Computed values

Crystal & Space group & System & Theory & Remark & Result & expt. \\
\hline
CsBr & #225 & lattice fixed to that of RbBr & GW (G₀W₀@PBE) & - & calculated direct gap Eg,dir 6.924 eV & unstrained CsBr (Pm-3m): band gap = 7.3 eV \\
VLiK2S4 & #70 & - & TPSS & - & calculated direct gap Eg,dir 1.719 eV & - \\
rock-salt ZrN & #225 & biaxial ε∥ = +1.6%, (001) plane & DFT (PBEsol) & - & density of states N(E) averaged over approximately EF ± 0.2 eV 0.336 states/eV per atom; Fermi-surface average of vF 9.994 10⁵ m/s; strain energy per atom 11.81 meV atom⁻¹; mean biaxial stress (tension positive) 9.527 GPa & - \\
In & #221 & - & DFT (PBEsol) & - & volume per atom 27.5 Å^3/atom & In (I4/mmm): volume = 26.02 Å³/atom (diffraction) \\
ordered W0.5Mo0.5Te2 & - & 2D slab & HSE06@PBE & - & CBM depth below vacuum 3.34 eV & - \\
ZnMgNBr & #160 & - & PET-OMat-S+D3(BJ) (machine-learned potential) & - & volume per atom 14.8 Å^3/atom & - \\
Ge3Si5 & Amm2 & -2.4% uniaxial strain along [010], other dimensions held & DFT-LDA & without LO-TO splitting & maximum zone-center phonon frequency (no LO-TO splitting) 491 cm-1 & - \\
BaCaRu2O6 & Imm2 & - & PW91 & doubtful: it includes the strain energy of another functional's geometry & heat of formation -1.83 eV/atom & - \\
AlKF4 & #119 & lattice fixed to that of KGaF4 & DFT (PBEsol) & - & CBM effective mass 0.58 m0 & - \\
In6AlAs7 & Cm & - & DFT (PBEsol) & - & volume per atom 27.3 Å^3/atom & - \\
CdZn3O4 & Amm2 & on the lattice of MgZn3O4 & WC & - & directionally averaged hole effective mass (harmonic mean) 0.292 m0 & - \\
Al2GaInN4 & #8 & +1.5% uniaxial strain parallel to [001] & PET-MAD-S 1.6 (machine-learned potential) & - & strain energy per atom 2.298 meV atom⁻¹; uniaxial stress σ (positive in tension) 4.122 GPa & - \\
Zn2GeHfO6 & #146 & biaxial ε∥ = +0.8%, (0001) plane & DFT (PBEsol) & - & strain energy per atom 1.395 meV atom⁻¹; mean biaxial stress (tension positive) 2.960 GPa & - \\
NbTiN2 & #123 & +0.8% uniaxial strain parallel to [001] & SCAN & doubtful: the k-mesh, or the interpolation on it, may be too coarse & density of states N(E) averaged over approximately EF ± 0.2 eV 0.466 states/eV per atom; Fermi-surface average of vF 7.659 10⁵ m/s & - \\
TaSiC2 & #156 & - & DFT (PBEsol) & - & heat of formation -0.01 eV/atom & - \\
L10 GaMn & - & - & DFT (PBE) & - & density of states N(E) averaged over approximately EF ± 0.2 eV 0.459 states/eV per atom; Fermi-surface average of vF 5.383 10⁵ m/s; spin polarization P close to the Fermi level -29.75 %; largest local spin magnetic moment μ_spin 2.835 μB & - \\
MgSr2Ge2O7 & #113 & - & DFT (PBE) & doubtful & directionally averaged hole effective mass (harmonic mean) 5.640 m0 & - \\
Ni3Co2Si10 & #139 & - & WC & - & density of states N(E) averaged over approximately EF ± 0.4 eV 0.206 states/eV per atom & - \\
ReMoW2Te8 & #6 & - & PET-OMat-S (machine-learned potential) & doubtful: it includes the strain energy of another functional's geometry & heat of formation -0.10 eV/atom & - \\
cubic PbCsCl3 & #221 & - & SevenNet-0 (machine-learned potential) & - & lowest q = 0 optical phonon frequency ν_opt (minus sign if imaginary) 20.59 cm-1 & - \\
ordered Sn0.125Ge0.125Si0.75 & #160 & - & GFN1-xTB (tight binding) & - & volume per atom 23.2 Å^3/atom & - \\
InYB2N4 & Pmm2 & - & PET-OMAD-S (machine-learned potential) & - & heat of formation -0.38 eV/atom & - \\
Li3Cl2Br & P-6m2 & - & revPBE+D3(BJ) & - & CBM effective mass 0.47 m0 & - \\
ordered Sn0.5Si0.5O2 & #65 & - & GW (G₀W₀@PBE) & - & calculated bandgap energy 3.78 eV & - \\
ordered W0.75Mo0.25Se2 & #25 & uniaxially strained by +3% along [010], zero transverse strain & PBE+D3(BJ) & - & calculated bandgap energy 0.96 eV & - \\
Al3As2Sb & P3m1 & - & PET-OMat-S+D3(BJ) (machine-learned potential) & - & elastic stiffness c44 30.54 GPa; Poisson's ratio (Hill) 0.274; empirical Vickers hardness estimate 5.235 GPa; isotropic aggregate VP 5.323 km s⁻¹; speed of sound (shear waves, polycrystal) 2.969 km s⁻¹; elastic Debye temperature θD 337.4 K & - \\
TaTi3Se8 & P-3m1 & +3.6% biaxial strain in the (0001) plane, other dimensions held & GFN1-xTB (tight binding) & doubtful: it relaxed to a cell whose proportions differ from the given one's by over 8% & density of states N(E) averaged over approximately EF ± 0.4 eV 0.983 states/eV per atom; strain energy per atom 19.13 meV atom⁻¹; mean biaxial stress (tension positive) 3.894 GPa & - \\
TaHfSe4 & - & 2D slab, in-plane εxx = εyy = +3% & r2SCAN meta-GGA & - & lowest q = 0 optical phonon frequency ν_opt (minus sign if imaginary) 58.85 cm-1 & - \\
Ni3Al4 & Cm & - & DFT (PBEsol) & - & calculated bandgap energy 0.00 eV & - \\
Al4Mo & #71 & pressure: 2 GPa & DFT-LDA & - & density of states N(E) averaged over approximately EF ± 0.2 eV 0.618 states/eV per atom; largest local spin magnetic moment μ_spin 0.000 μB & - \\
NiPtCoFe & #6 & -0.75% uniaxial strain parallel to [100] & DFT (PBEsol) & - & maximum first-shell bond length around cobalt 2.870 angstrom & - \\
CdSiMoO6 & #149 & - & vdW-DF-C09 & - & G_VRH 56.43 GPa; Hill-averaged Young's modulus 150.3 GPa; elastic stiffness c11 303.9 GPa; elastic stiffness c12 167.2 GPa; elastic stiffness c13 89.37 GPa & - \\